| Compound | Space group | Method | Birefringence δ | Index of refraction (n) | lab value |
|---|---|---|---|---|---|
| TlInS2-II | R-3m | r2SCAN, of the electrons alone, at long wavelengths | 0.391 | 2.980 | TlInS2 (C2/c): refractive index = 2.58 (at 1100 nm, in the basal plane, 300 K, reflection and transmission) |
| potassium dititanate | C2/m, no. 12 | HSE06, of the electrons alone, at long wavelengths | 0.083 | 1.770 | - |
| CsBiSnSe3 | P3m1, no. 156 | r2SCAN, of the electrons alone | 0.886 | 3.317 | - |
| CsHfIO6 | P4122 | r2SCAN, of the electrons alone, at long wavelengths | 0.019 | 1.932 | - |
| SrBi2O4 | R-3m | r2SCAN, of the electrons alone, at long wavelengths | 0.229 | 2.126 | - |
| tetragonal BiOBr | P4/nmm | r2SCAN, of the electrons alone, at long wavelengths | 0.369 | 2.457 | BiOBr (layered BiOBr, P4/nmm): refractive index = 2.2 (nanostructure, at 1550 nm, in the basal plane, spectral ellipsometry) |
| barium tetrafluoroborate | I4/m, no. 87 | r2SCAN, of the electrons alone, at long wavelengths | 0.002 | 1.306 | - |
| AgIrO2 | R-3m, no. 166 | r2SCAN, of the electrons alone, at long wavelengths | 0.190 | 3.260 | - |
| double perovskite Ba2YSbO6 | Fm-3m | r2SCAN, of the electrons alone, at long wavelengths | 0.000 | 1.990 | - |
| TlMgCl3 | P63/mmc | r2SCAN, of the electrons alone, at long wavelengths | 0.018 | 1.868 | - |
| α-tellurium(IV) oxide | - | HSE06, of the electrons alone, at long wavelengths | 0.119 | 2.132 | size of the birefringence = 0.16 (paratellurite, single crystal, at 589 nm), refractive index = 2.26 (at 633 nm) |
| barium chloride iodide | Pnma, no. 62 | r2SCAN, of the electrons alone | 0.015 | 1.926 | - |
| Cs2Ti6O13 | C2/m, no. 12 | HSE06, of the electrons alone, at long wavelengths | 0.139 | 2.121 | - |
| zinc indium telluride | I-4, no. 82 | r2SCAN, of the electrons alone, at long wavelengths | 0.030 | 2.956 | - |
| Li2PdBr6 | P-31m, no. 162 | r2SCAN, of the electrons alone, at long wavelengths | 0.335 | 2.262 | - |
| Li2GeTe2 | Pmn21, no. 31 | r2SCAN, of the electrons alone, at long wavelengths | 1.329 | 3.950 | - |
| CsSb2ClF6 | Imm2, no. 44 | r2SCAN, of the electrons alone, at long wavelengths | 0.254 | 1.718 | - |
| Hg(IO3)2 | P21/c | r2SCAN, of the electrons alone, at long wavelengths | 0.159 | 2.198 | - |
| lithium metavanadate | R3c, no. 161 | r2SCAN, of the electrons alone, at long wavelengths | 0.284 | 2.353 | - |
| bismuth selenide iodide | Pnma, no. 62 | r2SCAN, of the electrons alone | 0.636 | 3.043 | - |
| Tl2CdSe2 | Ibam | r2SCAN, of the electrons alone, at long wavelengths | 0.135 | 3.059 | - |
| TlTaBr5Cl3 | P1, no. 1 | r2SCAN, of the electrons alone, at long wavelengths | 0.381 | 2.102 | - |
| Ra2LaI2Br5 | P21/m, no. 11 | r2SCAN, of the electrons alone | 0.084 | 1.970 | - |
| InOI | Pmmn | r2SCAN, of the electrons alone | 0.358 | 2.169 | - |
| TlAsS2 | R-3m, no. 166 | r2SCAN, of the electrons alone, at long wavelengths | 0.038 | 4.350 | - |
| scandium oxyiodide | C2/m, no. 12 | r2SCAN, of the electrons alone, at long wavelengths | 0.227 | 2.180 | - |
| Ga2Se2S | Imm2 | r2SCAN, of the electrons alone, at long wavelengths | 0.074 | 2.538 | - |
| NbO2(ClO2) | P21/m | r2SCAN, of the electrons alone, at long wavelengths | 0.478 | 2.132 | - |
| LiSrBiSe3 | Imm2, no. 44 | r2SCAN, of the electrons alone, at long wavelengths | 1.319 | 3.259 | - |
| CuI | P-3m1 | r2SCAN, of the electrons alone, at long wavelengths | 0.110 | 2.313 | CuI (F-43m): refractive index = 2.346 (at 589 nm, 298 K) |
| ditin trioxide | Pmn21, no. 31 | r2SCAN, of the electrons alone | 0.358 | 2.369 | - |
| CaIn2P2 | P63/mmc, no. 194 | r2SCAN, of the electrons alone, at long wavelengths | 0.136 | 3.180 | - |